C₈H₄Cl₂N₂ (C2/c)
functional: r²SCAN+D3(BJ)
unit cell dimension b: 18.83 angstrom
cell length c: 10.73 angstrom
density: 1.728 g/cm^3
nearest-neighbor distance averaged over all atoms: 1.251 angstrom
lattice parameter β (conventional cell): 95.28 deg
shortest bond length from C to its first coordination sphere: 1.083 angstrom
measured: a = 3.828, b = 18.905, c = 10.887 Å (120 K, X-ray diffraction, on the paper's own axes)

C₅H₅N₃S (P1̄)
functional: HSE06+D3
remark: doubtful: two programs disagree under rVV10
unit cell dimension b: 7.420 angstrom

HgCl₂ (Pnma)
functional: HSE06+D3
remark: doubtful: two programs disagree under rev-vdW-DF2
unit cell dimension b: 6.171 angstrom
measured: a = 12.735, b = 5.963, c = 4.325 Å (diffraction, on the paper's own axes)

Ba₂CaAu (Pmmn)
functional: r2SCAN meta-GGA
unit cell dimension b: 11.32 angstrom
cell length c: 7.447 angstrom
density: 4.737 g/cm^3
nearest-neighbor distance averaged over all atoms: 3.168 angstrom
shortest bond length from Ca to its first coordination sphere: 2.955 angstrom
largest Ca–ligand distance in the first coordination shell: 2.955 angstrom

AlWN₃ (Pmc2₁)
functional: DFT (PBEsol)
remark: doubtful
unit cell dimension b: 7.280 angstrom

PdO₂F₅ (P1)
functional: r²SCAN+D3(BJ)
remark: doubtful: two programs disagree under rev-vdW-DF2
unit cell dimension b: 4.772 angstrom
shortest bond length from O to its first coordination sphere: 1.165 angstrom
largest O–ligand distance in the first coordination shell: 1.165 angstrom

CH₄N₂S (P2₁/c)
functional: HSE06+D3
unit cell dimension b: 7.043 angstrom
cell length c: 13.21 angstrom
density: 1.328 g/cm^3
nearest-neighbor distance averaged over all atoms: 1.141 angstrom
lattice parameter β (conventional cell): 96.77 deg
measured: a = 4.237, b = 7.145, c = 13.009 Å (300 K, synchrotron X-ray powder diffraction, on the paper's own axes), density 1.3 g/cm³ (printed as specific gravity)

SiSe₂ (Ibam), pressurized to 2 GPa
functional: HSE06+D3
remark: doubtful: two programs disagree under rev-vdW-DF2
unit cell dimension b: 9.500 angstrom
measured: SiSe2 (Ibam): a = 5.76, b = 6.03, c = 9.76 Å (diffraction, on the paper's own axes)

C₄H₃N₃ (Pc)
functional: r²SCAN+D3(BJ)
remark: doubtful
unit cell dimension b: 3.651 angstrom
measured: a = 5.723, b = 3.696, c = 10.244 Å (158 K, on the paper's own axes)

C₁₀H₈BrAs₃O₂ (P2₁/m)
functional: r²SCAN+D3(BJ)
remark: doubtful
unit cell dimension b: 6.815 angstrom

NiAu₂ (Cmcm)
functional: r2SCAN meta-GGA
remark: doubtful: two programs disagree under PBEsol
unit cell dimension b: 12.08 angstrom
cell length c: 4.078 angstrom

Mn₂ZrCSi (Cmcm), spin-restricted
functional: r2SCAN meta-GGA
remark: doubtful
unit cell dimension b: 10.24 angstrom

C₅H₇N₁₁O₆ (P1̄)
functional: rVV10
unit cell dimension b: 7.182 angstrom
cell length c: 11.93 angstrom
density: 1.854 g/cm^3
nearest-neighbor distance averaged over all atoms: 1.187 angstrom
shortest bond length from H to its first coordination sphere: 1.022 angstrom
largest H–ligand distance in the first coordination shell: 1.082 angstrom
measured: a = 6.843, b = 7.191, c = 12.012 Å (single crystal, 150 K, single-crystal X-ray diffraction, on the paper's own axes)

YLiGa (C2/m)
functional: r2SCAN meta-GGA
remark: doubtful: two programs disagree under PBEsol
unit cell dimension b: 4.781 angstrom

C11H15CuCl2N2O2 (P1), at 1 GPa
functional: r²SCAN+D3(BJ)
remark: doubtful: two programs disagree under rVV10
unit cell dimension b: 6.058 angstrom
shortest bond length from H to its first coordination sphere: 0.974 angstrom

C₃₄H₄₂N₆NiS₄ (P1̄), pressurized to 0.5 GPa
functional: r²SCAN+D3(BJ)
unit cell dimension b: 8.139 angstrom
density: 1.439 g/cm^3
nearest-neighbor distance averaged over all atoms: 1.164 angstrom
shortest bond length from Ni to its first coordination sphere: 2.135 angstrom
largest Ni–ligand distance in the first coordination shell: 2.155 angstrom
volume change: -4.731 %